compound  space group  theory  mean atomic volume [A^3/atom]  lab value
calcite CaCO3  R-3c  DFT (r2SCAN)  12.2  volume = 12.27 Å³/atom (diffraction)